Measurements on unstrained GaS (P63/mmc) find a band gap of 2.5 eV. Within HSE06+D3(BJ), beta-GaS [P63/mmc] (+0.75% uniaxial strain along [0001]) is found to have a calculated bandgap of 2.5 eV.
yttrium magnesium platinum antimonide (Y3MgPt4Sb4) [P-43m] was studied in HSE06 (remark: doubtful: it includes the strain energy of another functional's geometry), where its mixing enthalpy with respect to F-43m MgPtSb and F-43m YPtSb equals 31.69 meV/atom.
Experimentally, In2Ga3N5 (alloy, P63mc) has a band gap of 2.05 eV (film, optical transmission). Within WC, indium gallium nitride (In2Ga3N5) [I-4m2] (at a pressure of 2 GPa) is found to have a calculated direct band gap of 0.594 eV.
Within HISS, CdZn2HgSTe3 [Amm2] is found to have an electron effective mass m* of 0.15 m₀.
niobium vanadium germanide (Nb4VGe) [Amm2] was studied in PBEsol (remark: doubtful: the cell and its end members may not have kept one structure), where its mixing enthalpy with respect to Cmmm V5Ge and Cmmm Nb5Ge equals 35.06 meV/atom.
ReMoSSe3 [P3m1] was studied in HSE06+D3(BJ), where its atomic volume equals 18 Å³/atom.
Within PBEsol, Mg2STe [R3m] (strained +3% in shear between [1-100] and [0001]) is found to have a frequency of the lowest Γ-point optical mode (negative values denote imaginary frequencies) of 24.90 cm⁻¹, an average high-frequency dielectric constant of 5.077 and a directionally averaged long-wavelength refractive index of 2.253.
Within LDA, CaAt2 [P-3m1] is found to have an atomic volume of 41 Å³/atom.
Within PBEsol, Cd2Zn3SSe4 [R3m] (-3% (11-20) biaxial strain) is found to have a strain energy of 13.92 meV/atom and a mean biaxial stress (tension positive) of -3.082 GPa.
K4Ba4AsP3 [P-43m] was studied in MACE-MPA-0 (machine-learned potential), where its atomic volume equals 37 Å³/atom.
Within r2SCAN, gold iridium sulfide (AuIrS2) [R-3m] is found to have a hole conductivity effective mass (directional harmonic mean) of 0.598 m₀.
Ga2Al2As3Sb [Fmm2] was studied in PET-MAD-S 1.6 (machine-learned potential), where its atomic volume equals 24 Å³/atom.
Within PET-OMat-S (machine-learned potential), Ga5AlPSb5 [P3m1] is found to have a formation energy from the elements of -0.1 eV/atom.
TaMnCrS6 [Cm] was studied in optB86b-vdW, where its D(E) averaged from about 0.4 eV below to about 0.4 eV above E_F equals 0.317 states/eV per atom, its spin polarisation near the Fermi level equals 23.89 % and its maximum spin magnetic moment on a single atom equals 2.942 μB.
Ge2S3Se [Pm] (+2% (100) biaxial strain) was studied in B1WC, where its calculated direct band gap equals 1.278 eV.
VAuGa intermetallic [P-62m] was studied in HSE06 (remark: not the ground state), where its net magnetic moment μ equals 0.9 μB/atom.
Within r²SCAN+SOC, WSi2C3 [P63mc] is found to have a D(E) averaged from about 0.4 eV below to about 0.4 eV above E_F of 0.270 states/eV per atom.
HP-Bi2O3 [P31c] (+0.8% biaxial strain in the (0001) plane) was studied in PBEsol (remark: without LO-TO splitting), where its highest-frequency Γ mode without LO–TO splitting equals 537 cm⁻¹.
Hf2VMoGa2 intermetallic [P-4m2] was studied in PBEsol, where its atomic volume equals 17 Å³/atom.
NbW intermetallic [Cmme] was studied in r2SCAN, where its λ equals 0.365 and its electron mean free path at 300 K equals 10.90 nm.
When SnI2 (C2/m) is measured, the formation enthalpy is -143.5 kJ/mol, or -0.4958 eV/atom (298 K). Within rev-vdW-DF2, tin iodide (SnI2) [R-3m] is found to have a formation energy from the elements of -0.8 eV/atom.
Within HSE06, SrPdCuGe2 [I-4m2] is found to have a calculated bandgap of 0.0 eV.
Within MACE-MPA-0 (machine-learned potential), LaCuIn intermetallic [P63/mmc] is found to have an atomic volume of 25 Å³/atom.
yttrium scandium aluminum nitride (YSc2Al3N6) [P3m1] was studied in PET-OMAD-S (machine-learned potential), where its single-crystal elastic constant C44 equals 140.4 GPa, its ν_VRH equals 0.218, its polycrystalline longitudinal sound velocity equals 9.418 km s⁻¹, its transverse sound velocity v_t of the polycrystalline aggregate equals 5.657 km s⁻¹ and its elastic Debye temperature θ_D equals 858.5 K.
Within PBEsol, LiScC [F-43m] (remark: doubtful) is found to have a static k value of 19.
hexagonal Pd2Ge [P-62m] (-3% biaxial strain in the (0001) plane) was studied in PET-OMat-S (machine-learned potential), where its strain energy equals 5.146 meV/atom and its mean biaxial stress (tension positive) equals -2.163 GPa.
LaRuIrGa2 [I-4m2] was studied in PBEsol, where its frequency of the lowest Γ-point optical mode (negative values denote imaginary frequencies) equals 75.93 cm⁻¹, its basal-plane resistivity due to electron-phonon scattering at 300 K equals 50.94 μΩ cm, its phonon-limited resistivity along the c axis at 300 K equals 39.70 μΩ cm, its λ equals 0.405 and its electron mean free path at 300 K equals 6.568 nm.
Within HSE06, MgCN2 [R-3m] (+3% uniaxial strain along [0001]) is found to have a calculated bandgap of 4.7 eV.
Within r2SCAN, magnesium mercury zinc telluride (MgHg2Zn3Te6) [P3m1] is found to have an atomic volume of 32 Å³/atom.
KRbRuO2Cl4 [I-4m2] was studied in PBEsol (remark: doubtful: the cell and its end members may not have kept one structure), where its mixing enthalpy with respect to I4/mmm Rb2RuO2Cl4 and I4/mmm K2RuO2Cl4 equals 2.167 meV/atom.
hcp Co [P63/mmc] (+2% uniaxial deformation along [1-100]) was studied in r2SCAN (remark: doubtful), where its mean Fermi velocity ⟨v_F⟩ equals 3.623 10⁵ m/s.
Ti2HfGa5 intermetallic [I4mm] was studied in r2SCAN, where its D(E) averaged from about 0.2 eV below to about 0.2 eV above E_F equals 0.510 states/eV per atom.